DFT results

We ran r²SCAN+U on tetragonal nickel niobium oxide (NiNb2O6) [No. 136] and found that its atomic volume is 11.3 Å³/atom. Experimentally, NiNb2O6 (Pbcn) has a volume of 11.09 Å³/atom (diffraction).
When rhombohedral EuCO3 [No. 167] is calculated with r²SCAN+rVV10, the atomic volume is 14.0 Å³/atom.
We ran r²SCAN+rVV10 on orthorhombic Hf3GeN [No. 63] and found that its atomic volume is 16.0 Å³/atom.
We ran HSEsol on orthorhombic cesium platinum sulfide (Cs2Pt3S4) [No. 69] and found that its atomic volume is 26.5 Å³/atom. As measured, it has a volume of 26.22 Å³/atom (diffraction).